Calculations on ordered In0.5Ga0.5Te (R-3m) with PBE yield an energy of formation of -0.28 eV/atom.
Calculations on a sheet of GeSb2Se4 (R3m) (2 layers) with HSE03 (remark: doubtful: the step to a band edge, which was taken from another method's bands, may not hold here) yield a work function of 4.78 eV.
Calculations on the (110) surface plane of C1 N1 V2 (P4/mmm) (10.3 Å film) with PBEsol yield a work function of 4.22 eV.
With MACE-MPA-0 (machine-learned potential), we obtain for the (010) surface of HfSiO4 (Cmmm) (9.8 Å film) a surface energy of 1.33 J/m2.
With PBE+U+D3, we obtain for the (100) surface of LaCuOSe (P4/nmm) (4.0 Å film) an ionization energy of 4.09 eV.
With PBEsol, we obtain for As substituting for O in RuO2 (P42/mnm) (1 in 16) a lattice constant a of 4.590 Å, a lattice constant c of 3.092 Å, a mean distance from the doped site to its 3 nearest neighbours of 2.245 Å and a change in volume per atom of 5.424 %.
Calculations on a (110) film of KHg2 (about 11 Å thick, with In for the outermost Hg) with PBEsol yield a work function of 3.15 eV.
Calculations on a neutral nickel-on-germanium antisite defect (NiGe) in ordered Ni3Ge0.5Si0.5 (P4/mmm) (32-atom cell) with LDA yield a net spin moment of the cell of 1.654 μB and a largest spin moment on one atom of 0.340 μB.
With HSE06, we obtain for a sheet of MnP2SnS6 an electron affinity of 3.70 eV.
With MACE-MPA-0 (machine-learned potential), we obtain for Co1 Cu1 P2 Y1 (I-4m2) a volume of 14.5 Å³/atom.
Calculations on a neutral Ni-on-Ag antisite in RuNi2AgAl4 (P4/mmm) (32-atom cell) with LDA yield a mean outward shift of the defect site's first shell of neighbours of -0.107 Å and a largest shift of a host atom of 0.107 Å.
Calculations on chlorine replacing sulfur (ClS) (next to 3 Mg and 1 Zn) in Cd1 Mg2 S4 Zn1 (R3m) (1 in 16) with HSE06 yield a calculated widest gap near the Fermi level of 2.203 eV and a calculated gap between filled and empty levels of 0.000 eV.
Calculations on Sn2CdSeTe2 (P3m1) with PBEsol yield a density of states within about 0.4 eV of the Fermi level of 0.204 states/eV per atom.
Calculations on Au1 Cs3 Cu2 N6 Zr3 (C222) with PBE (remark: doubtful: the gap is so narrow that the bands may be inverted) yield a mean electron mass of 0.26 m_e.
Calculations on the (110) surface of rock-salt NaBr (Fm-3m) (8.5 Å film) with SCAN (remark: doubtful: it includes the strain energy of another functional's geometry) yield a surface energy of 0.32 J/m2. As measured, NaBr (Fm-3m) has a surface energy of 0.178 J/m² ((001) face, extrapolated to 0 K, cleavage or contact angle).
With HSE06, we obtain for the (11-20) surface plane of ordered Mg0.5Zn0.5O (R3m) (6.5 Å film) an ionization energy of 6.67 eV.
With r²SCAN+D3(BJ), we obtain for a neutral S vacancy (site 2 of 3) in HfZrS3Se (P3m1) (24-atom cell) (remark: doubtful: the moment doesn't fit the electron count, so bands are partly filled on this k-mesh) a net spin moment of the cell of 1.467 μB and a largest spin moment on one atom of 0.217 μB.
With PBE+D3(BJ), we obtain for a neutral vacancy on the sulfur sublattice (VS) (next to 3 Zr) in Mo1 S4 Zr1 (P-6m2) (24-atom cell, from the pure elements) a defect formation energy of 2.63 eV.
With PBE+D3(BJ), we obtain for a 2D form of 2H-WSSe (3 layers) a cleavage energy of 0.66 J/m2.
With MS2, we obtain for a film with its surfaces parallel to the (100) planes of ordered Zr0.5Ti0.5Si (about 8 Å thick (on the ordered crystal's own axes)) a work function of 3.68 eV.
With PET-OMat-S (machine-learned potential), we obtain for the (110) surface plane of Fe2 Ti1 V1 (P4/mmm) (6.1 Å film) a surface energy of 2.37 J/m2.
With PBEsol, we obtain for the (110) surface plane of Co2 Cr1 Si1 (Fm-3m) (7.9 Å film) a surface energy of 2.46 J/m2.
Calculations on a 2D form of 3R-molybdenum disulfide (1 layer) with rev-vdW-DF2 yield an ionization energy of 6.14 eV. When MoS2 (2H monolayer, P63/mmc) is measured, the ionisation energy is 6.02 eV (monolayer, UPS).
Calculations on As2 Pb1 Si1 (R3m) with HSE06 (remark: doubtful: so small a gap may close between the k-points) yield a calculated band gap of 0.05 eV.